Computed values

Q: What does GGA-PBEsol give for the (100) surface of VW2GeSi5 [Fmm2] (9.0 Å film)?
A: The work function is 4.35 eV.

Task: estimate the HSE12s result for a (110)-oriented surface of In₄ZnBa [No. 63] (film 9.0 angstroms in thickness).
Answer: work function 3.22 eV

Q: What does GGA-PBEsol give for a (110)-oriented surface of Cr₅V₃ [No. 123] (film 8.1 angstroms in thickness)?
A: The work function is 4.83 eV.

Task: estimate the EV93 result for a (110)-oriented surface of Bi₃In₂Ca₂ [No. 12] (film 8.7 angstroms in thickness).
Answer: work function 3.35 eV

Task: estimate the GGA-PBEsol result for a (101̄1)-oriented surface of Co₇Ti₆ [No. 166] (film 12.1 angstroms in thickness).
Answer: work function 4.00 eV

Q: What does r²SCAN give for a (110)-oriented surface of IrSc₂Mg [No. 225] (film 11.7 angstroms in thickness)?
A: The work function is 4.04 eV.

Q: What does r²SCAN give for a (101̄0)-oriented surface of AlTi₂N MAX phase (film 10.3 angstroms in thickness)?
A: The work function is 3.89 eV.

Task: estimate the HSE06 result for the (100) surface of YRh2Zn2 [P4/mbm] (18.0 Å film).
Answer: work function 4.26 eV

Task: estimate the vdW-DF-C09 result for a (100)-oriented surface of Ni₂ScGe₂ [No. 139] (film 3.9 angstroms in thickness).
Answer: work function 4.35 eV

Q: What does r²SCAN give for a (100)-oriented surface of Ga₂Co₅Mn [No. 139] (film 8.0 angstroms in thickness)?
A: The work function is 4.81 eV.

Task: estimate the r²SCAN result for a (101̄0)-oriented surface of SnPt₃Sc₂ [No. 164] (film 4.0 angstroms in thickness).
Answer: work function 3.82 eV

Q: What does r²SCAN give for a (110) film of AlMn₂Mo (~8 Å thick) (remark: doubtful)?
A: The work function is 4.69 eV.

Task: estimate the r²SCAN result for a (110)-oriented surface of Ga₂Au₈Sb [No. 12] (film 3.7 angstroms in thickness).
Answer: work function 4.83 eV

Experiment gives PdSe2 (puckered pentagonal layered, Pbca) a work function of 4.88 eV (film, 20 layers, Kelvin probe force microscopy).
Q: What does optB88-vdW give for a (010)-oriented surface of pyrite-type PdSe₂ (film 6.0 angstroms in thickness) (remark: doubtful)?
A: The work function is 5.20 eV.

Q: What does rev-vdW-DF2 give for a (101̄0)-oriented surface of Sn₂In₃RhLa₃ [No. 189] (film 19.9 angstroms in thickness)?
A: The work function is 3.32 eV.

Q: What does r2SCAN+rVV10 give for a (001)-oriented surface of Co₅Se₈ [No. 216] (film 4.8 angstroms in thickness)?
A: The work function is 5.13 eV.

Task: estimate the r²SCAN result for the (010) surface of Sr4Ca3Zn2 [C2/m] (8.5 Å film).
Answer: work function 2.66 eV

Task: estimate the GGA-PBEsol result for a (110)-oriented surface of Ga₂Ir₃La₃ [No. 63] (film 7.8 angstroms in thickness).
Answer: work function 2.96 eV

Q: What does LDA give for a vanadium dopant on a zirconium site in a sheet of ZrS₂ (with 25% vanadium) (remark: doubtful)?
A: The work function is 6.19 eV.

Task: estimate the HSE06 result for a (100) film of Ga₂La₂Mg (thickness t ≈ 8 Å (ordered-cell indices), Si substitution at the outermost Ga sites).
Answer: work function 2.49 eV

Q: What does LDA give for a (110)-oriented surface of Ru₅Hf₄Y [No. 123] (film 9.1 angstroms in thickness)?
A: The work function is 4.01 eV.

Task: estimate the LDA result for a (100)-oriented surface of AuNi₂Hf₂ [No. 127] (film 3.5 angstroms in thickness).
Answer: work function 4.26 eV

Q: What does r²SCAN give for a (100)-oriented surface of AuRh₂Y₂ [No. 127] (film 10.7 angstroms in thickness)?
A: The work function is 3.16 eV.

Task: estimate the HSE03 result for the (001) surface of Sc2Ge [P4/nmm] (7.4 Å film).
Answer: work function 3.24 eV

Q: What does HISS+SOC give for a (100)-oriented surface of PtIr [No. 129] (film 5.5 angstroms in thickness)?
A: The work function is 5.76 eV.

Q: What does r²SCAN give for a (100)-oriented surface of In₂TeMoO₈ [No. 65] (film 10.1 angstroms in thickness) (remark: doubtful)?
A: The work function is 6.79 eV.

Task: estimate the GGA-PBEsol result for a (112̄0)-oriented surface of InBaTeO₆ [No. 149] (film 8.2 angstroms in thickness).
Answer: work function 7.06 eV

Q: What does LDA give for a (100)-oriented surface of PdTiZr [No. 129] (film 7.9 angstroms in thickness)?
A: The work function is 3.93 eV.

Q: What does r²SCAN give for a (100)-oriented surface of ordered SnSi₁.₅Ge₁.₅C [No. 119] (film 5.6 angstroms in thickness) (remark: doubtful: the cells may differ in a second way, such as a distortion that only some of them made, so their differences needn't come from the stated change)?
A: The work function is 4.88 eV.

Task: estimate the r²SCAN result for the (110) surface of VMo [Pm-3m] (8.6 Å film).
Answer: work function 4.64 eV

Task: estimate the HSE06 result for the (10-10) surface of Ta2CoAl3 [P63/mmc] (4.4 Å film).
Answer: work function 4.24 eV

Q: What does GGA-PBEsol give for a (110)-oriented surface of ordered Sr₀.₅Ca₂.₅Zn₂ [No. 123] (film 7.8 angstroms in thickness)?
A: The work function is 2.95 eV.